Calculated properties

| compound | symmetry | system | experiment | functional | remark | result |
|---|---|---|---|---|---|---|
| TaVO₅ | #63 | - | - | vdW-DF-cx | doubtful: it includes the strain energy of another functional's geometry | formation energy from the elements -2.6 eV per atom |
| thortveitite-type Cu₂As₂O₇ | - | - | Cu2As2O7 (C2/c): volume 12.40 Å³/atom (293 K, diffraction) | CHGNet 0.3.0 (machine-learned potential) | not the ground state | cell volume per atom 13 Å³/atom |
| FePtNi4 | P3m1 | -0.5% biaxial strain in the (0001) plane | - | PBEsol | - | lattice parameter a 2.548 Å; c-axis lattice parameter 12.28 Å; density 11.68 g/cm3; average nearest-neighbor distance 2.461 Å; smallest first-neighbour distance of nickel 2.434 Å; longest Ni–X distance (X = first-shell neighbor) 2.672 Å |
| Cd₂InGa₃O₈ | #166 | - | - | PBEsol | - | cell volume per atom 12 Å³/atom |
| TeP2 | P63/mmc | - | - | SCAN | - | cell volume per atom 25 Å³/atom |
| layered LiNbO₂ | - | - | - | PBEsol | - | hole effective mass (harmonic mean over directions) 0.637 mₑ |
| GaN | - | - | - | PET-MAD-S 1.6 (machine-learned potential) | - | frequency of the lowest Γ-point optical mode (negative values denote imaginary frequencies) 141.7 cm-1 |
| CoPd | #156 | - | CoPd (phase not stated): saturation moment per atom 1.16 μB | r2SCAN | - | total magnetic moment per atom 1.1 μB per atom |
| Ti₃MoSi₄ | #47 | - | - | PET-MAD-S 1.6 (machine-learned potential) | - | frequency of the lowest Γ-point optical mode (negative values denote imaginary frequencies) -75.09 cm-1 |
| GaAlP2 | P3m1 | - | - | PBE | - | lattice parameter a 3.882 Å; c-axis lattice parameter 6.385 Å; density 3.162 g/cm3; average nearest-neighbor distance 2.380 Å; smallest first-neighbour distance of phosphorus 2.376 Å; longest P–X distance (X = first-shell neighbor) 2.393 Å |
| NiSnI₆ | #146 | - | - | mBJ | - | calculated band-gap energy 1.0 eV |
| TaV₂C₃ | #187 | lattice fixed to that of TaNb₂C₃ | - | PBEsol | - | D(E) averaged from about 0.4 eV below to about 0.4 eV above E_F 0.655 states/eV per atom |
| SnS | - | 2D sheet, ε_biax = +0.75% in plane | - | LDA | - | hole effective mass (harmonic mean over directions) 0.167 mₑ |
| HfGeSi₂O₈ | #119 | - | - | PBE | - | hole effective mass (harmonic mean over directions) 2.148 mₑ |
| K₃W₄O₁₂ | #229 | uniaxial [001] strain of +1% | - | PBEsol | - | D(E) averaged from about 0.4 eV below to about 0.4 eV above E_F 0.175 states/eV per atom; ΔE vs. the undeformed cell 1.840 meV per atom; uniaxial tensile stress (negative in compression) 4.748 GPa |
| ZnGe₄S₅ | #139 | - | - | PET-OMat-S (machine-learned potential) | - | cell volume per atom 20 Å³/atom |